DFT results

At the DFT (PBEsol) level, Sc2BiFeO6 (Cm) (+2% biaxial strain in the (001) plane) shows a volume of 17.5 Å³/atom.
According to optB88-vdW, WSnS4 (P-6m2, hexagonal) (at 1.5 GPa) has a volume of 20.0 Å³/atom.
According to AM05, Sr2ZrTiO6 (P4mm) has a volume of 13.1 Å³/atom.
According to DFT (PBEsol), K3BaSe2Br (P4/mmm, tetragonal) has a volume of 39.2 Å³/atom.
According to MACE-MPA-0 (machine-learned potential), Ti2Nb5 (C2/m, monoclinic) (-1% biaxial strain in the (001) plane) has a volume of 17.9 Å³/atom.
According to EAM (force field), copper (at 6 GPa) has a volume of 11.3 Å³/atom. When Cu (Fm-3m) at ambient pressure is measured, the volume is 11.81 Å³/atom (diffraction).
At the PET-MAD-S 1.6 (machine-learned potential) level, Ba2PbSn3O9 (P4/mmm, tetragonal) (at 2.5 GPa) shows a volume of 13.7 Å³/atom.
At the PET-OMat-S (machine-learned potential) level, AgBiBr4 (P2/m, monoclinic) (at 1 GPa) shows a volume of 32.1 Å³/atom.